{"compound": "SrTlB2O6", "space_group": "R-3, no. 148", "method": "MACE-MPA-0 (machine-learned potential)", "minimum optical phonon frequency ω_min at the Γ point (imaginary modes negative) [1/cm]": 80.06}
{"compound": "Mn2Fe4Al3In3", "space_group": "I4/mmm, no. 139", "method": "r2SCAN", "remark": "doubtful: it relaxed to a cell whose proportions differ from the given one's by over 8%", "computed energy gap [eV]": 0.00}
{"compound": "In2OTe2", "space_group": "I41md, no. 109", "method": "PBEsol", "remark": "doubtful: the cell is unstable against strain in DFT", "c11 [GPa]": 58.98, "c12 [GPa]": 17.51, "c13 [GPa]": 6.39, "c33 [GPa]": 27.71, "c44 [GPa]": 7.05}
{"compound": "ScZrRuCo", "space_group": "P4mm, no. 99", "system": "-2.4% isotropic strain within the (100) plane", "method": "HSE06", "D(E) averaged from about 0.2 eV below to about 0.2 eV above E_F [states/eV per atom]": 0.249, "average v_F [10⁵ m/s]": 5.655, "energy relative to the unstrained structure [meV per atom]": 16.78, "half-trace of the in-plane stress tensor (compression negative) [GPa]": -8.384}
{"compound": "SiO2", "space_group": "P21/c, no. 14", "system": "+1.5% biaxial (100) strain at constant perpendicular cell length", "method": "r2SCAN", "remark": "without LO-TO splitting", "highest phonon wavenumber at q = 0 (without LO–TO splitting) [1/cm]": 1209, "measured": "unstrained SiO2 (rutile (stishovite), P42/mnm): highest zone-centre phonon = 967 cm⁻¹ (Raman scattering)"}
{"compound": "Mg4CuGa", "space_group": "I422", "method": "PET-OMat-S (machine-learned potential)", "minimum optical phonon frequency ω_min at the Γ point (imaginary modes negative) [1/cm]": 118.1}
{"compound": "In3BN4", "space_group": "P-43m, no. 215", "method": "PBEsol", "minimum optical phonon frequency ω_min at the Γ point (imaginary modes negative) [1/cm]": 121.2}
{"compound": "NaAgCdGeSe4", "space_group": "I-4, no. 82", "system": "under uniaxial strain of +0.5% in the [100] direction", "method": "PBEsol", "energy relative to the unstrained structure [meV per atom]": 0.048, "axial stress under uniaxial loading (tensile positive) [GPa]": 0.115}